{"compound": "layered perovskite strontium orthotitanate", "method": "vdW-DF-cx", "volume [A^3/atom]": 13.5, "experiment": "volume 13.58 Å³/atom (diffraction)"}
{"compound": "alpha-Ta5Si3", "space_group": "I4/mcm", "method": "BEEF-vdW", "formation energy [eV per atom]": -0.61, "experiment": "formation enthalpy -334.7 kJ/mol (298 K)"}
{"compound": "rocksalt tin telluride", "method": "rVV10", "remark": "negative for an imaginary frequency, so the structure is unstable in this method; without LO-TO splitting", "highest Γ-point phonon frequency [cm-1]": -53, "experiment": "zone-centre TO phonon 3.2 meV (rock salt, 4 K)"}
{"compound": "hexagonal Laves phase CaMg2", "method": "r²SCAN", "E_coh [eV per atom]": 1.97}